compound	symmetry	functional	mean atomic volume [A^3/atom]	measured
Na2ZrS3	No. 12	r²SCAN	21.0	-
D022-TiGa3	-	r²SCAN	15.4	volume 15.67 Å³/atom (diffraction)
TlY17Ir6O36	No. 1	r²SCAN	13.8	-
NdMgGa	P-62m	r²SCAN	24.2	volume 24.05 Å³/atom (diffraction)